DFT results

When unstrained C (Fd-3m) is measured, the static permittivity is 5.7 (roughly).
Q: What does PBEsol give for diamond (C) (+4.5% uniaxial strain along [001], other dimensions held)?
A: The static ε_r is 5.9.

In experiments on ZrSrO3 (Pnma), the static permittivity is 38 (ceramic, 293 K).
Q: What does PBEsol give for orthorhombic perovskite ZrSrO₃ (Pnma)?
A: The static ε_r is 36.2.